Simulation summary

We ran SCAN on Co₅Pd (P4/mmm) and found that its density of states within about 0.2 eV of the Fermi energy is 0.686 states/eV per atom, its electron spin polarization in an energy window around EF is -57.28 % and its largest single-site spin moment (m_max) is 1.960 μB.
When θ-tantalum nitride (+4.5% shear strain between [1-100] and [11-20]) is calculated with optB88-vdW, the density of states within about 0.2 eV of the Fermi energy is 0.029 states/eV per atom.
When AlB2-type chromium diboride is calculated with DFT-PBEsol, the density of states within about 0.2 eV of the Fermi energy is 0.863 states/eV per atom, the mean Fermi speed is 2.631 10⁵ m/s, the electron spin polarization in an energy window around EF is 57.91 %, the elastic stiffness c11 is 598.5 GPa, the elastic stiffness c12 is 180.5 GPa and the elastic stiffness c44 is 181.2 GPa. As measured, it has a C11 of 583.7 GPa (single crystal, 300 K, rectangular parallelepiped resonance), a C12 of 117.3 GPa (single crystal, 300 K, rectangular parallelepiped resonance) and a C44 of 143.1 GPa (single crystal, 300 K, rectangular parallelepiped resonance).
When cubic barium metaplumbate (Pm3̄m) is calculated with MS-B86bl, the density of states within about 0.2 eV of the Fermi energy is 0.246 states/eV per atom.
We ran DFT (LDA) on MnFeRhGe (F-43m) (-2.4% biaxial strain in the (111) plane, other dimensions held) and found that its density of states within about 0.2 eV of the Fermi energy is 0.590 states/eV per atom, its mean Fermi speed is 1.810 10⁵ m/s, its electron spin polarization in an energy window around EF is 93.69 %, its largest single-site spin moment (m_max) is 2.776 μB, its magneto-crystalline anisotropy energy per atom (positive values indicate an easy axis) is -0.017 meV/atom and its Ku is -0.229 MJ/m³.
We ran DFT (LDA) on PtSeTe (P3m1) and found that its density of states within about 0.2 eV of the Fermi energy is 0.460 states/eV per atom.
When Sr₂P₂O₅ (Immm) (on the lattice of Sr2B2O5) is calculated with DFT-r2SCAN, the density of states within about 0.2 eV of the Fermi energy is 0.334 states/eV per atom.
We ran DFT-PBEsol on B19 TiPt (+4.5% uniaxial strain along [010], other dimensions held) and found that its density of states within about 0.2 eV of the Fermi energy is 1.197 states/eV per atom, its mean Fermi speed is 2.734 10⁵ m/s, its E_strain is 32.45 meV/atom and its uniaxial stress (+ tensile, − compressive) is 14.04 GPa.
When Y₂Ni₃MnGe₄ (P4̄m2) is calculated with DFT (LDA), the density of states within about 0.2 eV of the Fermi energy is 0.579 states/eV per atom and the largest single-site spin moment (m_max) is 2.507 μB.
We ran SCAN on Ca3Cd2Ge4 (C2/m) and found that its density of states within about 0.2 eV of the Fermi energy is 0.187 states/eV per atom.
When Mn4Pt5 (I4/mmm) is calculated with DFT-PBEsol, the density of states within about 0.2 eV of the Fermi energy is 0.802 states/eV per atom, the electron spin polarization in an energy window around EF is 13.58 % and the largest single-site spin moment (m_max) is 3.594 μB.
When TaNi4Al5 (P4/mmm) is calculated with BLYP, the density of states within about 0.2 eV of the Fermi energy is 0.388 states/eV per atom.
When CrRh6Ag (P4/mmm) is calculated with WC, the density of states within about 0.2 eV of the Fermi energy is 1.055 states/eV per atom, the electron spin polarization in an energy window around EF is 12.55 % and the largest single-site spin moment (m_max) is 0.840 μB.
When Sr₂ErPt₄Si₃ (P4̄m2) (-2% biaxial strain in the (001) plane) is calculated with DFT-PBEsol (remark: doubtful), the density of states within about 0.2 eV of the Fermi energy is 0.968 states/eV per atom, the electron spin polarization in an energy window around EF is -52.19 % and the E_strain is -18.77 meV/atom.
We ran DFT-PBEsol on Zr₆FeSb₂ (P6̄2m) and found that its density of states within about 0.2 eV of the Fermi energy is 1.021 states/eV per atom, its isotropic shear modulus μ (Hill approximation) is 65.82 GPa, its Hill Young's modulus EH is 168.1 GPa, its elastic stiffness c11 is 212.1 GPa, its elastic stiffness c12 is 94.89 GPa and its elastic stiffness c13 is 80.93 GPa.
When LuPt2Ni (P4/mmm) is calculated with mTASK, the density of states within about 0.2 eV of the Fermi energy is 0.545 states/eV per atom, the mean Fermi speed is 3.960 10⁵ m/s, the electron spin polarization in an energy window around EF is -64.62 % and the largest single-site spin moment (m_max) is 0.563 μB.